First-principles data

We ran WC on the (110) surface of L10 NiFe (space group P4/mmm) (5.2 Å film) (remark: doubtful: it includes the strain energy of another functional's geometry) and found that its specific surface energy is 2.7 J m-2.
When Ga₃Al₃AsP₅ (space group Cm) is calculated with AM05 (remark: doubtful: it includes the strain energy of another functional's geometry), the ΔE_mix vs. P1 GaAlAs₂ and P1 GaAlP₂ is 3.752 meV atom⁻¹.
We ran DFT-PBE on neutral hydrogen at an interstitial site (Hᵢ) in ordered Mg₀.₅Zn₀.₅F₂ (space group Cmmm) (under -2% of biaxial strain in the (001) plane ({001} on the underlying tetragonal axes), 24-atom cell) and found that its total magnetization of the cell is 1 μ_B.
When the (110) surface of zinc-blende ZnS (space group F-43m) (5.8 Å film) is calculated with revPBE+D3 (remark: doubtful: it includes the strain energy of another functional's geometry), the specific surface energy is 0.8 J m-2.
When a neutral vacant germanium site (Va_{Ge}) (site 2 of 2) in HfZrGe₂O₈ (space group I4̄) (24-atom cell) is calculated with DFT-PBEsol, the average outward displacement of the defect's nearest neighbors is 0.175 angstrom and the largest displacement of a host atom is 0.193 angstrom.
When ordered Mg₀.₂₅Zn₀.₇₅O (space group P3m1) is calculated with DFT-HSE06, the calculated maximum gap around the Fermi energy is 2.934 eV and the calculated highest occupied to lowest unoccupied eigenvalue gap is 2.934 eV. As measured, Mg0.25Zn0.75O (alloy, wurtzite, P63mc) has a band gap of 3.8 eV (film, 300 K, optical absorption).
We ran DFT-r2SCAN on a neutral Zr-on-Hf antisite in HfZrC2 (space group P4/mmm) (32-atom cell) and found that its average outward displacement of the defect's nearest neighbors is 0.015 angstrom and its largest displacement of a host atom is 0.015 angstrom.
When bcc indium metal (111) (20.4 Å film) is calculated with DFT-PBEsol (remark: doubtful), the DOS near EF (about ±0.2 eV) is 0.445 states/eV per atom.
When SiO2 (space group C2221) is calculated with SevenNet-l3i5 (machine-learned potential), the formation energy is -2.8 eV atom⁻¹. As measured, SiO2 (phase not stated) has a formation enthalpy of -910.9 kJ/mol (298 K).
We ran DFT-PBE on beta-manganese(II) pyrovanadate (space group C2/m) (remark: not the ground state) and found that its average distance between Mn and its 6 nearest neighbours is 2.140 angstrom.
When rock-salt barium monoselenide (110) (11.6 Å film) is calculated with HSE06@PBE, the E_vac − E_VBM is 4.3 eV. When BaSe (cubic, Fm-3m) is measured, the ionisation energy is 4.7 eV (298 K, photoelectric threshold).
When TiCo (space group Pm3̄m) is calculated with DFT (LDA) (remark: doubtful: it includes the strain energy of another functional's geometry), the formation energy is -0.5 eV atom⁻¹. Experimentally, it has a formation enthalpy of -82.6 kJ/mol (298 K, direct synthesis calorimetry).
When a sheet of GeBiSbTe4 (space group R3m) (2 layers) is calculated with DFT-PBEsol (remark: doubtful), the EA is 4.3 eV.
When diamond-cubic germanium (110) (4.0 Å film, hydrogen-capped) is calculated with DFT-PBEsol, the EA is 3.1 eV.
When NaBeAs (112̄0) (space group P6₃/mmc) (3.8 Å film) is calculated with DFT-PBEsol, the EA is 2.7 eV.
When AuCuSn₂ (space group P3m1) is calculated with DFT-r2SCAN, the formation energy is -0.1 eV atom⁻¹.
When PdAuSn₈ (010) (space group C222) (11.7 Å film) is calculated with DFT-PBE (remark: doubtful), the DOS near EF (about ±0.2 eV) is 0.454 states/eV per atom.
When tetragonal lanthanum oxide chloride (100) (space group P4/nmm) (10.2 Å film) is calculated with MACE-MPA-0 (machine-learned potential), the specific surface energy is 0.7 J m-2.
When a two-dimensional (2D) nanosheet of β-indium(II) selenide (space group P6₃/mmc) (2 layers) is calculated with DFT (LDA), the E_vac − E_VBM is 5.9 eV.
We ran DFT-HSE06 on NaLiNb2O6 (space group R3) and found that its calculated bandgap energy is 4.5 eV.
When ordered Zr₀.₂Ti₀.₈N (space group C2/m) is calculated with DFT-PBEsol, the shortest nearest-neighbor distance is 2.058 angstrom.
We ran PBE0@PBE on PbCd₄S₅ (010) (space group C2/m) (5.8 Å film) (remark: doubtful) and found that its calculated bandgap energy is 1.3 eV.
When α-SnSe (space group Pnma) is calculated with rev-vdW-DF2, the formation energy is -0.5 eV atom⁻¹. In the lab, SnSe (Pnma) shows a formation enthalpy of -86.4 kJ/mol, or -0.448 eV/atom.
When a two-dimensional (2D) nanosheet of ordered W₀.₅Mo₀.₅Te₂ (space group Pm) (1 layer) is calculated with optB88-vdW (remark: doubtful: it includes the strain energy of another functional's geometry), the formation energy is -0.1 eV atom⁻¹.